Relaxed structures from a DFT study of Gd on B's site in BN (F-43m)

They can include metastable forms and reference structures, such as a clean host or a free molecule. Learned potentials proposed many of the starting structures, and made any amorphous part.

A periodic cell (B63GdN64), relaxed in HSE06:
128
Lattice="-7.2194 0 7.2194 0 7.2194 7.2194 -7.2194 7.2194 0" pbc="T T T"
Gd -7.219 7.219 0.027
B -1.805 3.61 1.805
B -3.609 5.414 1.804
N -2.707 2.705 2.704
N -4.514 4.513 2.703
N -6.325 6.324 2.704
N -8.115 8.113 2.704
B -1.806 1.804 3.611
B -3.61 3.609 3.609
B -9.033 5.405 3.627
B -5.415 5.413 3.611
B -1.806 5.413 3.607
B -7.22 7.218 3.614
B -3.609 7.221 3.611
B -5.407 9.032 3.627
B -7.217 10.829 3.611
N -4.513 2.706 4.51
N -6.316 4.512 4.511
N -2.707 4.512 4.51
N -8.123 6.315 4.513
N -4.514 6.314 4.511
N -9.926 8.123 4.51
N -6.316 8.122 4.513
N -8.124 9.925 4.511
B -3.608 1.805 5.413
B -9.032 3.623 5.407
B -5.414 3.611 5.414
B -1.806 3.607 5.414
B -7.219 5.414 5.415
B -3.612 5.413 5.413
B -9.024 7.22 5.415
B -5.416 7.217 5.415
B -7.221 9.023 5.415
B -3.625 9.03 5.407
B -5.408 10.814 5.407
N -6.322 2.707 6.321
N -8.123 4.514 6.314
N -4.514 4.512 6.312
N -9.925 6.315 6.314
N -6.318 6.316 6.315
N -2.709 6.321 6.321
N -11.731 8.116 6.321
N -8.122 8.12 6.315
N -4.515 8.121 6.314
N -9.926 9.925 6.312
N -6.317 9.923 6.314
N -8.117 11.73 6.321
B -7.218 3.613 7.218
B -9.024 5.414 7.22
B -5.415 5.414 7.218
B -10.825 7.22 7.219
B -7.22 7.218 7.219
B -3.615 7.217 7.218
B -9.024 9.023 7.218
B -5.416 9.023 7.22
B -10.83 10.828 7.222
B -7.222 10.824 7.219
B -3.61 10.828 7.217
B -12.571 9.086 7.263
B -9.088 12.57 7.263
N -8.115 2.707 8.113
N -9.926 4.512 8.121
N -6.316 4.514 8.121
N -11.732 6.324 8.113
N -8.122 6.316 8.119
N -4.515 6.314 8.121
N -9.924 8.123 8.121
N -6.318 8.12 8.119
N -2.708 8.113 8.113
N -8.124 9.923 8.121
N -4.513 9.925 8.121
N -11.687 9.971 8.124
N -9.973 11.685 8.124
N -6.325 11.73 8.113
N -13.287 8.37 8.362
N -8.373 13.286 8.363
B -7.221 5.414 9.023
B -9.024 7.218 9.023
B -5.415 7.219 9.023
B -10.813 9.032 9.033
B -7.219 9.023 9.023
B -3.612 9.023 9.024
B -12.626 10.844 9.033
B -9.034 10.812 9.033
B -5.415 10.827 9.024
B -10.846 12.624 9.033
B -12.57 7.267 9.086
B -14.39 9.088 9.086
B -7.269 12.568 9.086
B -9.089 14.389 9.086
N -8.124 4.512 9.923
N -9.927 6.314 9.923
N -6.316 6.315 9.922
N -8.123 8.122 9.922
N -4.513 8.123 9.923
N -9.927 9.926 9.927
N -6.316 9.925 9.923
N -11.732 11.73 9.927
N -11.687 8.124 9.97
N -13.534 9.971 9.97
N -8.126 11.685 9.97
N -9.973 13.532 9.97
B -5.408 5.406 10.815
B -7.22 7.218 10.824
B -9.032 9.031 10.815
B -5.415 9.023 10.826
B -10.83 10.828 10.83
B -7.223 10.827 10.83
B -10.83 14.435 10.83
N -8.118 6.321 11.726
N -9.969 8.123 11.688
N -6.322 8.116 11.726
N -11.731 9.926 11.731
N -8.125 9.967 11.688
N -13.534 11.689 11.688
N -9.928 11.73 11.73
N -11.69 13.533 11.688
B -9.082 7.262 12.573
B -7.264 9.08 12.573
B -14.395 12.576 12.573
B -10.815 12.626 12.626
B -12.577 14.394 12.573
N -8.356 8.354 13.293
N -13.304 13.303 13.293
N -9.969 9.967 13.532
N -11.691 11.689 13.532
B -9.084 9.082 14.39
B -12.575 12.574 14.39

A periodic cell (B63GdN64, charge +1, net moment 1 μB), relaxed in HSE06 with forces of up to 0.13 eV/Å left:
128
Lattice="-7.2194 0 7.2194 0 7.2194 7.2194 -7.2194 7.2194 0" pbc="T T T"
B -3.602 3.602 0.012
B -3.615 1.81 1.81
B -5.413 3.609 1.814
B -1.809 3.614 1.809
B -3.607 5.413 1.813
N -2.711 2.712 2.708
N -4.517 4.518 2.707
N -6.331 6.328 2.707
N -8.125 8.122 2.711
B -3.608 0.011 3.607
B -5.412 1.815 3.605
B -1.811 1.81 3.614
B -7.223 3.61 3.617
B -3.613 3.613 3.612
B -0.011 3.604 3.604
B -9.034 5.41 3.629
B -5.418 5.417 3.617
B -1.814 5.413 3.605
B -7.227 7.225 3.62
B -3.613 7.222 3.614
B -5.412 9.03 3.626
N -4.516 2.712 4.513
N -6.319 4.516 4.513
N -2.71 4.518 4.514
N -8.127 6.319 4.515
N -4.517 6.318 4.513
N -9.93 8.128 4.514
N -6.32 8.125 4.515
N -8.128 9.93 4.514
B -5.331 0.003 5.327
B -3.606 1.816 5.411
B -9.027 3.621 5.413
B -5.417 3.619 5.416
B -1.815 3.608 5.412
B -10.796 5.405 5.403
B -7.221 5.418 5.419
B -3.619 5.417 5.417
B -9.023 7.224 5.416
B -5.419 7.22 5.419
B -7.225 9.023 5.416
B -3.623 9.027 5.413
B -5.405 10.796 5.403
N -6.324 2.714 6.322
N -8.125 4.516 6.317
N -4.516 4.516 6.316
N -9.926 6.316 6.314
N -6.321 6.32 6.318
N -2.712 6.325 6.326
N -11.734 8.117 6.318
N -8.124 8.124 6.317
N -4.517 8.124 6.318
N -9.928 9.93 6.315
N -6.317 9.926 6.315
N -8.114 11.74 6.323
B -7.223 3.618 7.223
B -3.616 3.611 7.222
B -12.545 5.332 7.213
B -9.023 5.416 7.223
B -5.419 5.418 7.22
B -10.82 7.223 7.217
B -7.221 7.221 7.221
B -3.62 7.223 7.225
B -9.025 9.025 7.218
B -5.417 9.022 7.223
B -7.222 10.821 7.219
Gd -7.163 14.335 7.198
B -12.589 9.092 7.259
B -9.103 12.583 7.269
N -8.122 2.714 8.121
N -9.93 4.516 8.124
N -6.319 4.516 8.123
N -11.736 6.326 8.11
N -8.124 6.319 8.121
N -4.518 6.318 8.124
N -9.928 8.124 8.12
N -6.319 8.124 8.121
N -2.715 8.121 8.124
N -8.124 9.928 8.121
N -4.517 9.931 8.124
N -11.696 9.965 8.124
N -9.973 11.689 8.127
N -6.328 11.741 8.11
N -13.33 8.354 8.338
N -8.378 13.319 8.369
B -5.412 3.623 9.029
B -7.223 5.416 9.022
B -3.629 5.409 9.033
B -9.025 7.22 9.023
B -5.417 7.223 9.022
B -10.818 9.032 9.031
B -7.219 9.025 9.024
B -9.035 10.813 9.034
B -12.586 7.27 9.09
B -14.414 9.086 9.082
B -7.275 12.581 9.103
B -9.097 14.412 9.095
N -8.127 4.516 9.926
N -9.929 6.318 9.925
N -6.316 6.316 9.922
N -8.123 8.124 9.924
N -4.516 8.128 9.927
N -9.928 9.925 9.927
N -6.318 9.93 9.925
N -11.732 11.728 9.924
N -11.696 8.126 9.965
N -13.537 9.967 9.966
N -8.129 11.689 9.971
N -9.977 13.536 9.975
B -5.404 5.404 10.796
B -7.218 7.221 10.818
B -9.031 9.03 10.819
B -10.828 10.826 10.829
N -8.114 6.323 11.73
N -9.963 8.124 11.697
N -6.32 8.117 11.728
N -11.731 9.923 11.73
N -8.124 9.961 11.697
N -13.523 11.688 11.686
N -9.925 11.728 11.731
N -11.688 13.523 11.685
B -7.215 5.335 12.543
B -9.085 7.265 12.589
B -7.26 9.085 12.59
N -13.223 13.242 13.211
N -8.326 8.332 13.336
N -9.963 9.962 13.536
N -11.689 11.689 13.52
B -9.075 9.077 14.416

A periodic cell (B63GdN64, charge +2, net moment 2 μB), relaxed in HSE06 with forces of up to 0.32 eV/Å left:
128
Lattice="-7.2194 0 7.2194 0 7.2194 7.2194 -7.2194 7.2194 0" pbc="T T T"
B -3.619 3.617 0.012
Gd -7.261 7.269 0.167
B -3.618 1.807 1.81
B -1.809 3.617 1.811
B -3.603 5.41 1.806
N -2.704 2.702 2.699
N -4.512 4.511 2.698
N -6.327 6.326 2.683
N -8.106 8.105 2.686
B -3.619 0.002 3.62
B -1.809 1.807 3.61
B -7.203 3.604 3.61
B -3.608 3.607 3.605
B -0.004 3.618 3.62
B -9.036 5.403 3.635
B -5.406 5.405 3.606
B -1.808 5.406 3.6
B -7.217 7.215 3.616
B -3.606 7.201 3.61
B -5.405 9.034 3.637
N -4.509 2.705 4.503
N -6.313 4.512 4.503
N -2.707 4.507 4.503
N -8.121 6.314 4.507
N -4.514 6.311 4.503
N -9.922 8.121 4.505
N -6.316 8.12 4.507
N -8.123 9.921 4.505
B -7.203 1.863 5.34
B -1.866 7.202 5.34
B -3.599 1.807 5.404
B -9.031 3.632 5.409
B -5.402 3.618 5.399
B -1.808 3.598 5.405
B -10.821 5.414 5.414
B -7.215 5.417 5.412
B -3.619 5.401 5.4
B -9.021 7.22 5.415
B -5.419 7.213 5.413
B -7.222 9.019 5.415
B -3.634 9.028 5.409
B -5.417 10.819 5.414
N -6.311 2.708 6.313
N -8.121 4.513 6.311
N -4.512 4.51 6.305
N -9.924 6.317 6.313
N -6.317 6.315 6.311
N -2.709 6.31 6.313
N -11.721 8.125 6.315
N -8.121 8.119 6.312
N -4.515 8.119 6.311
N -9.924 9.923 6.307
N -6.318 9.922 6.313
N -8.127 11.721 6.316
B -7.211 3.625 7.211
B -3.608 3.605 7.202
B -9.021 5.419 7.219
B -5.416 5.415 7.212
B -10.814 7.224 7.215
B -7.219 7.218 7.217
B -3.627 7.209 7.211
B -9.021 9.019 7.214
B -5.42 9.02 7.22
B -12.537 9.105 7.222
B -7.226 10.813 7.215
B -9.108 12.536 7.225
N -8.107 2.701 8.108
N -9.924 4.511 8.12
N -6.314 4.513 8.119
N -11.727 6.327 8.114
N -8.121 6.316 8.118
N -4.514 6.312 8.119
N -9.922 8.123 8.12
N -6.318 8.119 8.118
N -2.702 8.105 8.108
N -8.125 9.921 8.12
N -4.512 9.923 8.12
N -11.677 9.978 8.131
N -9.981 11.673 8.13
N -6.329 11.726 8.114
N -13.222 8.419 8.356
N -8.418 13.226 8.351
B -5.401 3.638 9.034
B -7.22 5.418 9.021
B -3.638 5.4 9.034
B -9.02 7.217 9.019
B -5.418 7.219 9.021
B -10.798 9.034 9.031
B -7.218 9.019 9.019
B -9.035 10.798 9.03
B -5.411 10.821 9.025
B -12.538 7.241 9.085
B -14.399 9.116 9.096
B -7.246 12.538 9.082
B -9.116 14.393 9.095
N -8.122 4.51 9.922
N -9.925 6.313 9.922
N -6.317 6.316 9.924
N -8.123 8.122 9.923
N -4.511 8.121 9.921
N -9.925 9.924 9.932
N -6.314 9.924 9.922
N -11.735 11.734 9.935
N -11.684 8.133 9.969
N -13.523 9.973 9.971
N -8.134 11.683 9.969
N -9.975 13.523 9.972
B -5.414 5.413 10.826
B -7.22 7.218 10.817
B -9.028 9.026 10.807
B -5.407 9.026 10.818
B -10.832 10.83 10.835
N -8.121 6.317 11.724
N -9.96 8.13 11.698
N -6.318 8.12 11.724
N -11.733 9.929 11.736
N -8.132 9.957 11.698
N -13.539 11.704 11.707
N -9.931 11.731 11.736
N -11.705 13.538 11.707
B -14.416 12.589 12.59
B -12.59 14.413 12.59
N -8.363 8.36 13.263
N -13.368 13.368 13.351
N -9.962 9.96 13.523
N -11.706 11.704 13.535
B -9.096 9.093 14.429
B -12.593 12.591 14.408

A periodic cell (B63GdN64, charge +2), relaxed in DD-RSH-CAM with forces of up to 0.14 eV/Å left:
128
Lattice="-7.2194 0 7.2194 0 7.2194 7.2194 -7.2194 7.2194 0" pbc="T T T"
Gd -7.219 7.226 0.375
N -2.706 2.703 2.688
N -4.515 4.513 2.689
N -6.335 6.335 2.67
N -8.104 8.104 2.671
B -1.816 1.816 3.603
B -3.609 3.609 3.595
B -0.006 3.631 3.625
B -9.039 5.399 3.644
B -5.403 5.404 3.602
B -7.22 7.219 3.614
B -3.589 7.213 3.624
B -5.399 9.039 3.646
N -4.51 2.709 4.491
N -6.314 4.516 4.494
N -2.711 4.508 4.492
N -8.122 6.316 4.503
N -4.516 6.312 4.495
N -9.921 8.124 4.495
N -6.317 8.121 4.504
N -8.125 9.922 4.495
B -3.599 1.812 5.387
B -9.023 3.614 5.416
B -5.407 3.618 5.387
B -1.811 3.6 5.388
B -10.825 5.415 5.417
B -7.214 5.415 5.412
B -3.619 5.408 5.388
B -9.023 7.223 5.412
B -5.417 7.213 5.411
B -7.225 9.022 5.411
B -3.616 9.022 5.416
B -5.417 10.823 5.417
N -6.3 2.723 6.302
N -8.116 4.514 6.312
N -4.511 4.51 6.298
N -9.923 6.321 6.311
N -6.316 6.315 6.309
N -2.726 6.3 6.3
N -11.713 8.138 6.301
N -8.123 8.122 6.309
N -4.517 8.114 6.311
N -9.927 9.927 6.299
N -6.324 9.922 6.312
N -8.139 11.714 6.301
B -5.313 1.903 7.16
B -7.205 3.625 7.208
B -3.607 3.611 7.169
B -1.904 5.316 7.158
B -9.02 5.418 7.218
B -5.417 5.415 7.211
B -10.812 7.232 7.207
B -7.221 7.218 7.216
B -3.629 7.203 7.207
B -9.023 9.021 7.212
B -5.42 9.018 7.218
B -7.235 10.81 7.207
N -8.101 2.709 8.109
N -9.926 4.512 8.115
N -6.31 4.516 8.118
N -11.727 6.337 8.108
N -8.12 6.317 8.116
N -4.519 6.308 8.118
N -9.922 8.128 8.119
N -6.32 8.119 8.116
N -2.712 8.099 8.108
N -8.13 9.92 8.118
N -4.514 9.924 8.114
N -6.338 11.726 8.108
N -11.668 9.989 8.156
N -9.988 11.669 8.155
N -13.163 8.487 8.32
N -8.489 13.172 8.313
B -9.028 3.621 9.023
B -5.403 3.656 9.044
B -10.818 5.411 9.022
B -7.221 5.419 9.022
B -3.656 5.402 9.043
B -9.019 7.217 9.021
B -5.423 7.219 9.022
B -10.783 9.035 9.045
B -7.22 9.016 9.022
B -3.623 9.025 9.02
B -9.036 10.783 9.043
B -5.412 10.816 9.021
B -7.185 1.945 9.092
B -1.946 7.183 9.088
B -12.494 7.253 9.09
B -7.254 12.495 9.085
N -8.123 4.512 9.92
N -9.927 6.315 9.919
N -6.319 6.316 9.921
N -8.122 8.119 9.921
N -4.515 8.122 9.918
N -9.919 9.919 9.946
N -6.317 9.924 9.918
N -11.739 11.738 9.946
N -11.675 8.141 9.976
N -13.517 9.982 9.976
N -8.141 11.676 9.974
N -9.984 13.516 9.976
B -9.024 5.415 10.818
B -5.422 5.42 10.832
B -7.221 7.217 10.82
B -3.633 7.226 10.844
B -9.019 9.016 10.831
B -5.417 9.022 10.818
B -10.829 10.829 10.846
B -7.213 10.805 10.844
N -8.124 6.313 11.716
N -9.948 8.116 11.713
N -6.318 8.121 11.714
N -11.73 9.928 11.743
N -8.118 9.942 11.715
N -13.543 11.712 11.714
N -9.929 11.729 11.743
N -11.715 13.54 11.715
B -7.204 5.394 12.589
B -9.048 7.233 12.585
B -5.397 7.203 12.588
B -7.236 9.039 12.589
N -8.265 8.253 13.362
N -13.401 13.399 13.365
N -9.948 9.947 13.538
N -11.712 11.71 13.539
B -9.062 9.055 14.384
B -10.83 10.828 14.434
B -12.603 12.599 14.386

A periodic cell (B63GdN64, charge +2), relaxed in DD-RSH-CAM with forces of up to 0.24 eV/Å left:
128
Lattice="-7.2194 0 7.2194 0 7.2194 7.2194 -7.2194 7.2194 0" pbc="T T T"
Gd -7.22 7.218 0.224
N -2.707 2.706 2.696
N -4.513 4.512 2.697
N -6.329 6.327 2.689
N -8.111 8.11 2.689
B -3.625 0.009 3.619
B -1.821 1.819 3.616
B -7.21 3.594 3.619
B -3.61 3.608 3.605
B -0.011 3.624 3.619
B -9.035 5.403 3.642
B -5.4 5.398 3.616
B -7.22 7.219 3.624
B -3.595 7.208 3.619
B -5.404 9.033 3.642
N -4.512 2.708 4.502
N -6.314 4.513 4.505
N -2.709 4.511 4.502
N -8.123 6.315 4.508
N -4.515 6.313 4.505
N -9.925 8.124 4.505
N -6.317 8.121 4.508
N -8.126 9.924 4.504
B -3.605 1.81 5.401
B -9.026 3.62 5.41
B -5.409 3.614 5.401
B -1.813 3.602 5.401
B -10.818 5.412 5.41
B -7.216 5.415 5.416
B -3.617 5.406 5.401
B -9.023 7.223 5.416
B -5.417 7.214 5.416
B -7.224 9.022 5.416
B -3.622 9.025 5.41
B -5.413 10.817 5.41
N -6.314 2.71 6.314
N -8.119 4.513 6.312
N -4.513 4.51 6.307
N -9.925 6.319 6.311
N -6.317 6.315 6.311
N -2.713 6.312 6.313
N -11.728 8.124 6.314
N -8.123 8.121 6.311
N -4.514 8.118 6.311
N -9.928 9.925 6.307
N -6.32 9.924 6.311
N -8.127 11.727 6.313
B -5.325 1.893 7.194
B -7.212 3.625 7.213
B -3.611 3.608 7.198
B -1.897 5.323 7.194
B -9.02 5.418 7.218
B -5.418 5.416 7.214
B -10.813 7.226 7.213
B -7.22 7.219 7.217
B -3.626 7.21 7.213
B -9.022 9.021 7.214
B -5.42 9.019 7.218
B -7.228 10.812 7.212
N -8.109 2.706 8.11
N -9.925 4.513 8.114
N -6.312 4.513 8.119
N -11.731 6.329 8.11
N -8.121 6.317 8.116
N -4.515 6.31 8.119
N -9.925 8.127 8.119
N -6.318 8.12 8.116
N -2.708 8.108 8.11
N -8.127 9.924 8.119
N -4.514 9.924 8.115
N -11.687 9.971 8.129
N -9.974 11.684 8.13
N -6.331 11.73 8.11
N -13.202 8.455 8.388
N -8.457 13.201 8.387
B -9.032 3.62 9.024
B -5.403 3.643 9.033
B -10.818 5.406 9.024
B -7.22 5.42 9.019
B -3.645 5.401 9.034
B -9.018 7.218 9.019
B -5.421 7.219 9.019
B -10.795 9.035 9.033
B -7.219 9.018 9.019
B -3.622 9.031 9.024
B -9.037 10.793 9.034
B -5.408 10.817 9.024
B -7.215 1.919 9.102
B -12.52 7.223 9.102
B -1.92 7.213 9.102
B -7.225 12.518 9.102
N -8.123 4.512 9.917
N -9.926 6.315 9.917
N -6.315 6.315 9.92
N -8.124 8.123 9.92
N -4.513 8.122 9.918
N -9.925 9.923 9.93
N -6.316 9.926 9.918
N -11.734 11.733 9.929
N -11.685 8.134 9.968
N -13.523 9.972 9.968
N -8.136 11.684 9.968
N -9.973 13.522 9.968
B -9.026 5.413 10.818
B -5.414 5.413 10.818
B -7.219 7.219 10.814
B -9.025 9.024 10.818
B -5.414 9.024 10.818
B -10.829 10.828 10.835
N -8.122 6.317 11.714
N -9.956 8.12 11.698
N -6.317 8.12 11.716
N -11.731 9.926 11.732
N -8.122 9.955 11.699
N -13.537 11.702 11.699
N -9.928 11.73 11.733
N -11.702 13.536 11.698
B -7.197 5.379 12.572
B -9.061 7.241 12.571
B -5.377 7.195 12.571
B -7.243 9.059 12.571
N -8.291 8.289 13.334
N -13.366 13.368 13.334
N -9.956 9.955 13.53
N -11.703 11.702 13.529
B -9.074 9.073 14.384
B -10.83 10.828 14.434
B -12.584 12.584 14.385

A periodic cell (B63GdN64, charge +1, net moment 1 μB), relaxed in DD-RSH-CAM:
128
Lattice="-7.2194 0 7.2194 0 7.2194 7.2194 -7.2194 7.2194 0" pbc="T T T"
Gd -7.268 7.161 0.156
N -2.703 2.704 2.696
N -4.511 4.512 2.696
N -6.331 6.322 2.689
N -8.113 8.104 2.689
B -3.62 0.005 3.617
B -1.808 1.81 3.607
B -7.21 3.595 3.618
B -3.607 3.608 3.602
B -9.037 5.399 3.642
B -5.406 5.407 3.607
B -7.221 7.214 3.614
B -5.405 9.03 3.625
N -4.508 2.707 4.501
N -6.312 4.512 4.503
N -2.705 4.511 4.502
N -8.123 6.312 4.508
N -4.513 6.313 4.503
N -9.922 8.123 4.502
N -6.317 8.118 4.505
N -8.121 9.922 4.503
B -3.604 1.807 5.405
B -9.025 3.618 5.409
B -5.409 3.611 5.405
B -1.808 3.601 5.401
B -10.816 5.41 5.408
B -7.215 5.412 5.413
B -3.615 5.407 5.4
B -9.023 7.22 5.413
B -5.415 7.214 5.411
B -7.221 9.02 5.411
B -3.62 9.025 5.407
B -5.41 10.815 5.407
N -6.311 2.713 6.31
N -8.119 4.512 6.309
N -4.51 4.512 6.305
N -9.922 6.316 6.309
N -6.316 6.314 6.31
N -2.708 6.313 6.317
N -11.721 8.124 6.31
N -8.12 8.119 6.31
N -4.513 8.117 6.311
N -9.922 9.925 6.305
N -6.318 9.922 6.311
N -8.122 11.728 6.318
B -7.211 3.615 7.21
B -3.614 3.602 7.205
B -1.899 5.317 7.214
B -9.02 5.415 7.216
B -5.416 5.412 7.212
B -10.819 7.224 7.21
B -7.219 7.216 7.215
B -3.62 7.21 7.214
B -9.023 9.019 7.212
B -5.416 9.019 7.216
B -12.559 9.095 7.236
B -7.225 10.815 7.214
N -8.108 2.707 8.107
N -9.923 4.511 8.115
N -6.312 4.513 8.116
N -11.728 6.326 8.107
N -8.119 6.316 8.114
N -4.515 6.31 8.118
N -9.922 8.123 8.116
N -6.316 8.119 8.115
N -2.705 8.105 8.11
N -8.125 9.92 8.118
N -4.512 9.924 8.115
N -11.68 9.974 8.118
N -9.977 11.677 8.13
N -6.33 11.731 8.11
N -13.273 8.381 8.323
N -8.462 13.194 8.418
B -9.021 3.613 9.018
B -5.404 3.626 9.027
B -10.821 5.413 9.019
B -7.218 5.414 9.018
B -3.646 5.397 9.034
B -9.021 7.216 9.018
B -5.418 7.218 9.02
B -10.809 9.031 9.027
B -7.217 9.017 9.02
B -3.614 9.028 9.023
B -9.038 10.789 9.034
B -5.407 10.821 9.023
B -1.907 7.204 9.108
B -12.55 7.271 9.072
B -14.384 9.104 9.071
B -7.231 12.528 9.109
N -8.121 4.511 9.917
N -9.924 6.314 9.918
N -6.314 6.314 9.918
N -8.121 8.12 9.918
N -4.51 8.122 9.917
N -9.926 9.919 9.928
N -6.313 9.925 9.917
N -11.735 11.728 9.928
N -11.686 8.124 9.965
N -13.53 9.968 9.965
N -8.135 11.677 9.971
N -9.977 13.519 9.971
B -7.217 3.614 10.828
B -9.022 5.412 10.817
B -5.411 5.409 10.816
B -10.821 7.218 10.828
B -7.216 7.219 10.818
B -9.026 9.023 10.817
B -5.411 9.024 10.821
B -10.831 10.823 10.832
N -8.117 6.318 11.718
N -9.957 8.118 11.695
N -6.314 8.12 11.715
N -11.731 9.924 11.731
N -8.118 9.957 11.693
N -13.536 11.697 11.695
N -9.928 11.726 11.733
N -11.696 13.535 11.692
B -9.062 7.254 12.57
B -7.241 9.068 12.577
B -14.399 12.593 12.569
B -12.584 14.414 12.575
N -8.303 8.316 13.318
N -13.335 13.351 13.314
N -9.958 9.956 13.531
N -11.698 11.696 13.53
B -9.065 9.079 14.384
B -10.826 10.828 14.433
B -12.574 12.589 14.384

A periodic cell (B63GdN64), relaxed in DD-RSH-CAM with forces of up to 0.17 eV/Å left:
128
Lattice="-7.2194 0 7.2194 0 7.2194 7.2194 -7.2194 7.2194 0" pbc="T T T"
Gd -7.218 7.219 0.025
B -1.805 3.61 1.805
B -3.608 5.414 1.805
N -2.707 2.705 2.703
N -4.514 4.513 2.703
N -6.325 6.324 2.705
N -8.114 8.113 2.704
B -1.806 1.805 3.611
B -3.61 3.609 3.609
B -9.034 5.405 3.627
B -5.414 5.413 3.611
B -1.806 5.413 3.607
B -7.22 7.218 3.614
B -5.406 9.032 3.627
N -4.513 2.706 4.51
N -6.316 4.512 4.51
N -2.707 4.512 4.51
N -8.123 6.315 4.513
N -4.514 6.314 4.51
N -9.926 8.122 4.51
N -6.316 8.122 4.513
N -8.124 9.925 4.51
B -3.608 1.805 5.413
B -9.032 3.624 5.407
B -5.414 3.611 5.414
B -1.806 3.607 5.414
B -7.218 5.414 5.415
B -3.613 5.412 5.413
B -9.024 7.22 5.415
B -5.416 7.217 5.415
B -7.221 9.023 5.415
B -3.625 9.03 5.407
B -5.408 10.813 5.407
N -6.323 2.708 6.321
N -8.123 4.514 6.313
N -4.514 4.512 6.313
N -9.924 6.315 6.313
N -6.318 6.316 6.315
N -2.71 6.321 6.321
N -11.73 8.116 6.321
N -8.122 8.12 6.315
N -4.516 8.122 6.314
N -9.926 9.925 6.313
N -6.317 9.923 6.314
N -8.117 11.729 6.321
B -7.218 3.614 7.219
B -9.024 5.414 7.22
B -5.415 5.414 7.218
B -10.825 7.22 7.219
B -7.22 7.218 7.219
B -3.615 7.217 7.219
B -9.024 9.023 7.218
B -5.416 9.022 7.22
B -10.83 10.828 7.224
B -7.221 10.823 7.219
B -12.57 9.087 7.266
B -9.089 12.569 7.266
N -8.114 2.707 8.113
N -9.927 4.512 8.121
N -6.316 4.514 8.121
N -11.731 6.324 8.113
N -8.122 6.316 8.119
N -4.516 6.314 8.121
N -9.924 8.123 8.121
N -6.318 8.12 8.119
N -2.709 8.113 8.113
N -8.124 9.923 8.121
N -4.513 9.925 8.121
N -11.686 9.971 8.123
N -9.973 11.685 8.123
N -6.325 11.73 8.113
N -13.285 8.372 8.364
N -8.374 13.284 8.365
B -7.221 5.414 9.023
B -9.024 7.218 9.023
B -5.415 7.219 9.024
B -10.813 9.032 9.033
B -7.219 9.023 9.024
B -3.612 9.023 9.024
B -12.625 10.845 9.033
B -9.034 10.811 9.033
B -5.415 10.827 9.024
B -10.847 12.624 9.033
B -12.568 7.269 9.087
B -14.388 9.089 9.088
B -7.271 12.567 9.088
B -9.091 14.387 9.088
N -8.124 4.511 9.923
N -9.927 6.314 9.923
N -6.316 6.314 9.921
N -8.124 8.122 9.921
N -4.513 8.123 9.923
N -9.927 9.926 9.927
N -6.316 9.925 9.923
N -11.732 11.73 9.927
N -11.686 8.124 9.971
N -13.534 9.971 9.97
N -8.125 11.685 9.97
N -9.973 13.532 9.97
B -10.829 7.223 10.83
B -7.22 7.218 10.823
B -9.032 9.031 10.814
B -5.415 9.024 10.826
B -14.435 10.829 10.83
B -10.83 10.828 10.83
B -7.224 10.827 10.83
B -12.627 12.625 10.815
B -10.83 14.433 10.83
N -8.117 6.321 11.725
N -9.97 8.123 11.687
N -6.322 8.116 11.725
N -11.731 9.926 11.731
N -8.124 9.968 11.687
N -13.535 11.688 11.687
N -9.928 11.73 11.731
N -11.69 13.533 11.687
B -9.084 7.265 12.572
B -7.267 9.082 12.572
B -14.392 12.574 12.572
B -10.815 12.626 12.626
B -12.576 14.391 12.572
N -8.358 8.356 13.291
N -13.301 13.301 13.291
N -9.969 9.968 13.533
N -11.69 11.688 13.533
B -9.085 9.084 14.387
B -10.83 10.828 14.435
B -12.574 12.573 14.387
